| Crystal | measured | Theory | Remark | Computed least direct gap [eV] |
|---|---|---|---|---|
| monoclinic GeP | band gap = 0.9 eV | B3LYP | it relaxed far from the starting structure | 2.83 |